Experimentally, unstrained AlLaO3 (R-3c) has a refractive index of 2 (at 1240 nm, spectroscopic ellipsometry). rhombohedral AlLaO3 (+1% uniaxial strain parallel to [11-20]) was studied in HSE06+BSE, where its BSE refractive index at 589 nm equals 2.160.
Within HSE06+BSE, Li2SiS3 [#9] is found to have a BSE refractive index at 589 nm of 2.271.
In experiments on unstrained SiC (2H, P63mc), the refractive index is 2.6686 (at 500 nm). 2H-SiC [P63mc] (+2.4% biaxial strain in the (11-20) plane) was studied in HSE06+BSE, where its BSE refractive index at 589 nm equals 2.745.
HfZrO4 [Pmmn] (2 + 2 superlattice) was studied in HSE06+BSE, where its BSE refractive index at 589 nm equals 2.302.
Within G0W0+BSE, SrLi2GeSe2S2 [#42] is found to have a BSE refractive index at 589 nm of 2.391.
pyrochlore Hf2Lu2O7 [#227] was studied in HSE06+BSE, where its BSE refractive index at 589 nm equals 2.065.
Within G0W0+BSE, ZrCdO3 [#62] is found to have a BSE refractive index at 589 nm of 2.288.
Within HSE06+BSE, SnHfSi2O8 [Cmm2] is found to have a BSE refractive index at 589 nm of 1.963.
MgNaRbSe2 [#119] was studied in HSE06+BSE, where its BSE refractive index at 589 nm equals 2.400.
Experimentally, AlN (P63mc) has a refractive index of 2.15 (at 413.3 nm). Within HSE06+BSE, wurtzite AlN [#186] is found to have a BSE refractive index at 589 nm of 2.129.
Within HSE06+BSE, Si3GeO8 [#3] is found to have a BSE refractive index at 589 nm of 1.843.
Within HSE06+BSE, SnHf3O8 [#121] (+3.6% equibiaxial strain in (001)) is found to have a BSE refractive index at 589 nm of 2.230.
Ba3SiO5 [#215] was studied in HSE06+BSE, where its BSE refractive index at 589 nm equals 1.897.
Measurements on unstrained GeO2 (amorphous) find a refractive index of 1.607 (at 589 nm). α-PbO2-type GeO2 [Pbcn] (+3% shear strain between [010] and [100]) was studied in HSE06+BSE, where its BSE refractive index at 589 nm equals 2.020.
Within HSE06+BSE, PbZrBa2O6 [#225] (-1% uniaxial strain parallel to [111]) is found to have a BSE refractive index at 589 nm of 2.221.
Al3P2As [#156] (+1.5% strain along [1-100], no Poisson relaxation) was studied in HSE06+BSE, where its BSE refractive index at 589 nm equals 3.231.
Within HSE06+BSE, Al3GaN4 [#156] (-1.2% uniaxial strain parallel to [0001]) is found to have a BSE refractive index at 589 nm of 2.223.
Within HSE06+BSE, Al2LuYO6 [#148] is found to have a BSE refractive index at 589 nm of 1.919.
In the lab, unstrained SiO2 (stishovite, P42/mnm) shows a refractive index of 1.81 (single value). Within HSE06+BSE, stishovite (SiO2) [#136] (-3% uniaxial strain parallel to [100]) is found to have a BSE refractive index at 589 nm of 1.850.
Within HSE06+BSE, Ba2HFBr2 [#115] is found to have a BSE refractive index at 589 nm of 2.080.
AlGa3Zn2O8 [#166] (+3% equibiaxial strain in (0001)) was studied in HSE06+BSE, where its BSE refractive index at 589 nm equals 1.954.
Within HSE06+BSE, GaFrO2 [#122] (-1.2% equibiaxial strain in (001)) is found to have a BSE refractive index at 589 nm of 2.006.
MgCdS2 [R3m] (+1% uniaxial strain along [0001], other dimensions held) was studied in G0W0+BSE, where its BSE refractive index at 589 nm equals 2.328.
As measured, AlYO3 (Pnma) has a refractive index of 1.96. YAP (AlYO3) was studied in HSE06+BSE, where its BSE refractive index at 589 nm equals 2.032.